potassium tetrafluoromanganate(II) (I4/mmm, No. 139), -1% biaxial strain parallel to (001)
functional: SevenNet-l3i5+D3(BJ) (machine-learned potential)
volume: 16.6 Å³ per atom

CoCuIn₂ (P4/mmm, No. 123)
functional: SevenNet-0 (machine-learned potential)
remark: not the ground state; doubtful: it relaxed to a cell whose proportions differ from the given one's by over 8%
formation energy: 0.11 eV per atom

ZnBi₂PbO₆ (R3, No. 146)
functional: PBE
volume: 15.1 Å³ per atom

HfZrGe2O8 (P-4m2)
functional: PBEsol
volume: 12.3 Å³ per atom

ScYO₃ (R32, No. 155)
functional: SevenNet-l3i5 (machine-learned potential)
remark: without LO-TO splitting
highest zone-center phonon frequency: 580 cm⁻¹

ilmenite-type ZnTiO3 (R-3)
functional: PBEsol
density: 5.217 g/cm³
mean distance to the nearest neighbour: 1.902 Å
lattice constant a: 5.068 Å
lattice constant c: 13.85 Å
mean distance from the Zn site to its 6 nearest neighbours: 2.120 Å
experiment: density = 5.16 g/cm³, a = 5.078, c = 13.924 Å (single crystal, single-crystal X-ray diffraction)

CuAsTe2 (R-3m)
functional: SevenNet-0 (machine-learned potential)
formation energy: 0.01 eV per atom

Ga4TeSe3 (P3m1), at 1 GPa
functional: PBEsol+D3(BJ)
mean electron effective mass: 0.07 electron masses